DFT results

| crystal | space group | case | experiment | functional | remark | result |
|---|---|---|---|---|---|---|
| Y₂Pt₄InAl(101̄0) surface | P3̄m1 | 3.8 Å thick layer | - | r2SCAN | doubtful | density of states within about 0.2 eV of the Fermi level 0.584 states/eV per atom |
| Hf4InC2Sb | - | (11-20) film, about 8 Å thick (on the ordered crystal's own axes), with P for the outermost Sb | - | r2SCAN | - | density of states within about 0.2 eV of the Fermi level 0.461 states/eV per atom |
| HfPd₅Al | P4/mmm | - | - | r2SCAN | - | density of states within about 0.4 eV of the Fermi level 0.188 states/eV per atom |
| WSi₂ (tungsten silicide) | Cmcm | - | - | r2SCAN | - | density of states within about 0.4 eV of the Fermi level 0.328 states/eV per atom |
| zinc-blende GaAs | F-43m | Sb substituting for Ga, 1 in 16 | - | r2SCAN+D3(BJ)-ATM | - | substitution energy 2.8 eV |
| L12 Fe₃Ge(311) surface | - | 4.3 Å thick layer | - | MACE-MPA-0 (machine-learned potential) | doubtful: the cells may differ in a second way, such as a distortion that only some of them made, so their differences needn't come from the stated change | surface energy 1.8 J/m2 |
| Ca₆Si₂SO | C2/m | - | - | mTASK | - | hole mass (harmonic mean over directions) 0.357 m_e |
| Sr4Sn2Bi5 | P-1 | neutral Bi vacancy (site 3 of 3), 33-atom cell | - | r2SCAN | - | density of states within about 0.4 eV of the Fermi level 0.404 states/eV per atom |
| SrCa₅Se₆ | P6̄2m | - | - | r2SCAN | - | formation energy -2.2 eV/atom |
| ordered Sn₀.₃₇₅Si₀.₆₂₅ | Fmm2 | phosphorus atom occupying a silicon lattice site (PSi) (site 3 of 3), 1 out of 20 | - | HSE06 | - | calculated widest gap near the Fermi level 0.442 eV; calculated gap between filled and empty levels 0.000 eV |
| Au₄AgZn₂Al | R3̄m | neutral zinc-on-silver antisite (ZnAg), 32-site supercell, all Δμ = 0 relative to the elemental phases | - | r2SCAN | - | formation energy -0.2 eV |
| PdNiP | P4/nmm | - | - | mBEEF | doubtful: it includes the strain energy of another functional's geometry | formation energy -0.4 eV/atom |
| Be₂H₄BNO₃F₂ | R3 | neutral boron-on-beryllium antisite (BBe) (site 1 of 2), 52-atom host supercell | undoped Be2H4BNO3F2 (R32): optical gap 8.12 eV (UV absorption edge) | HSE06+D3(BJ) | - | calculated widest gap near the Fermi level 7.864 eV; calculated gap between filled and empty levels 0.000 eV |
| TiTa(100) surface | P4/nmm | 11.4 Å thick layer | - | HSE06 | - | work function 3.5 eV |
| Mg2Zr3Pd3 | P63/mcm | neutral Pd vacancy, 32-atom cell | - | rSCAN | - | density of states within about 0.4 eV of the Fermi level 0.787 states/eV per atom |
| Nb₂MoSi₂ | P4/mbm | tantalum atom occupying a molybdenum lattice site (TaMo), 1 out of 6 | - | SOGGA | - | density of states within about 0.4 eV of the Fermi level 0.612 states/eV per atom |
| VNbMo₂O₁₀ | P4mm | neutral carbon at an interstitial site (Cᵢ), 28-atom host supercell | - | r2SCAN | - | density of states within about 0.4 eV of the Fermi level 0.208 states/eV per atom; largest spin moment on one atom 0.647 μB |
| ScTi₂PtN(100) surface | I4/mcm | 5.7 Å thick layer | - | r2SCAN | - | density of states within about 0.2 eV of the Fermi level 0.724 states/eV per atom |
| TaMo₅(101̄0) surface | P3̄m1 | 15.5 Å thick layer | - | r2SCAN+D3(BJ)-ATM+SOC | doubtful: it includes the strain energy of another functional's geometry | surface energy 3.5 J/m2 |
| VW₃N₄ | Pmm2 | - | - | r2SCAN | - | lattice constant a 2.839 Å; lattice constant b 5.626 Å; lattice constant c 4.908 Å |
| WMo₅C₃ | Cm | - | - | r2SCAN | - | density of states within about 0.4 eV of the Fermi level 0.506 states/eV per atom |
| BaPt3Cu2 | P6/mmm | Rb substituting for Ba, 1 in 6 | - | r2SCAN | - | density of states within about 0.4 eV of the Fermi level 0.529 states/eV per atom |
| Pt₃Cu₄ | R3 | - | - | PBEsol | - | density of states within about 0.4 eV of the Fermi level 0.692 states/eV per atom |
| Sc₂Pd₂Ga(100) surface | Immm | 4.3 Å thick layer | - | HSE06 | - | density of states within about 0.2 eV of the Fermi level 0.469 states/eV per atom |